revPBE+D3 run on Ce6Si4S17 (P-1) finished: spin contribution to the Ce magnetic moment = 1.00 Bohr magnetons
RPBE run on rock-salt RbI (Fm-3m) finished: longitudinal sound speed = 2.04 km/s, shear sound velocity = 1.16 km/s, Debye temperature = 98.2 K [experimental value: longitudinal speed of sound 2.24 km/s (B1, polycrystal), transverse speed of sound 1.16 km/s (B1, polycrystal), Debye temperature 102 K (from elastic constants)]
rVV10 run on Heusler Ni2NbGa (Fm-3m) finished: average volume per atom = 13.7 Å³ per atom
r²SCAN+D3 run on (NH4)6Sb4(SO4)3F12 (P3) finished: total (electronic + ionic) dielectric constant = 8.1 [experimental value: static permittivity 7.6 (single crystal, along a, independent of temperature)]
r2SCAN run on Cs3Sb2Br9 (cesium antimony bromide) (P-3m1) finished: energy required to separate the solid into free neutral atoms = 2.71 eV/atom
PBEsol run on NbF5 (C2/m) (remark: it relaxed far from the starting structure) finished: average volume per atom = 18.9 Å³ per atom [experimental value: volume 14.72 Å³/atom (diffraction)]
optB88-vdW run on pyrophanite (MnTiO3) (R-3) finished: spin contribution to the Mn magnetic moment = 3.89 Bohr magnetons [experimental value: ordered moment 4.55 μB (powder, for Mn, 4.2 K, neutron diffraction)]
PBE+D3 run on L12 Zr3Al finished: K_0 = 107 GPa